Simulation summary

[r2SCAN] Ge3Si5 (space group R3m, #160): average volume per atom = 21 Å^3/atom
[HSE06] fluorite-type PtGa2 (space group Fm-3m): average volume per atom = 18 Å^3/atom [experiment: volume 17.21 Å³/atom (diffraction)]
[HSE06] Au4MnHf (space group P4/mmm, #123), pressurized to 16 GPa: D(E) averaged from about 0.2 eV below to about 0.2 eV above EF = 0.238 states/eV per atom, spin polarization near the Fermi level = 20.48 %, largest local spin magnetic moment μ_spin = 4.398 μB
[HSE06] AlGa2HgY (space group F222, #22): average volume per atom = 20 Å^3/atom